- Ca2Zn4AlGe3 (P-4m2), Ga substituting for Ge (5-fold site), 1 in 12: r²SCAN lattice constant a 4.159 Å, lattice constant c 10.90 Å, mean distance from the doped site to its 5 nearest neighbours 2.502 Å, change in volume per atom -0.166 %
- LuAlO3 (Imma), Ge substituting for Al, 1 in 8: r²SCAN lattice constant a 5.206 Å, lattice constant b 7.342 Å, lattice constant c 5.223 Å, mean distance from the doped site to its 6 nearest neighbours 1.881 Å, change in volume per atom 0.628 %
- tetragonal Al8NP7 (P-4m2): r²SCAN lattice constant a 7.559 Å, lattice constant c 5.297 Å
- rhombohedral Y2Sc4InN7 (yttrium scandium indium nitride) (R-3m), hafnium atom occupying a scandium lattice site (site 2 of 2), 1 out of 12: r²SCAN lattice constant a 3.289 Å, mean distance from the doped site to its 6 nearest neighbours 2.248 Å, change in volume per atom -0.055 %
- triclinic Ta7VC8 (tantalum vanadium carbide) (P-1): r²SCAN lattice constant a 3.137 Å, lattice constant b 5.431 Å, lattice constant c 10.38 Å
- double perovskite Ca2CoO6Te: HSE lattice constant a 5.448 Å, lattice constant b 5.607 Å, lattice constant c 9.417 Å, density 5.117 g/cm³, mean distance to the nearest neighbour 2.019 Å, β of the conventional cell 125.1 °; vs measured: a = 5.457 Å (295 K, X-ray and neutron powder diffraction, on the paper's own axes)
- monoclinic Hf4SSe3Te4 (Pm), lutetium atom occupying a hafnium lattice site (site 3 of 4), 1 out of 8: r2SCAN+D3(BJ) lattice constant a 6.709 Å, lattice constant b 3.838 Å, lattice constant c 13.13 Å, mean distance from the doped site to its 6 nearest neighbours 2.821 Å, change in volume per atom 0.518 %
- GePtSi2Zr2, (100)-oriented slab, approximately 8 Å thick, indexed in the unit cell of the ordered structure: GGA-PBEsol lattice constant a 6.492 Å, lattice constant b 7.530 Å, mean distance to the nearest neighbour 2.537 Å, height between the outermost atoms 6.415 Å
- trigonal intermetallic Mn2Ga2Sn (P-3m1): GGA-PBEsol lattice constant a 4.338 Å, lattice constant c 4.955 Å, density 7.569 g/cm³, mean distance to the nearest neighbour 2.494 Å, shortest distance between two atoms 2.475 Å
- orthorhombic SnAl4O7 (tin aluminum oxide) (Pmn21): HSE lattice constant a 12.69 Å, lattice constant b 5.189 Å, lattice constant c 5.003 Å
- Mn5Si3-type Si3Zr5, zinc atom occupying a silicon lattice site, 1 out of 12: r²SCAN lattice constant a 7.999 Å, lattice constant c 5.592 Å, mean distance from the doped site to its 11 nearest neighbours 2.951 Å, change in volume per atom 0.425 %
- Mo3S5Se (P3m1), As substituting for S (site 2 of 5), 1 in 20: r2SCAN+rVV10 lattice constant a 3.211 Å, lattice constant c 18.46 Å, mean distance from the doped site to its 3 nearest neighbours 2.522 Å, change in volume per atom -0.633 %
- L12 CoPt3: GGA-PBEsol lattice constant a 3.830 Å; vs measured: a = 3.831 Å (Cu3Au (L1_2) type, ordered at 700 C)
- trigonal PbRu2O6 (lead ruthenium oxide) (P-31m): r²SCAN lattice constant a 5.266 Å, lattice constant c 4.990 Å, density 7.002 g/cm³, mean distance to the nearest neighbour 1.995 Å, shortest distance between two atoms 1.932 Å
- rhombohedral intermetallic Nb2W3Mo2 (R-3m): r²SCAN lattice constant a 4.516 Å, lattice constant c 19.39 Å
- FeNi6 (I4/mmm), Li substituting for Ni (site 3 of 3), 8.33% Li: GGA-PBEsol lattice constant a 2.457 Å, lattice constant c 24.35 Å, mean distance from the doped site to its 12 nearest neighbours 2.455 Å, change in volume per atom 0.152 %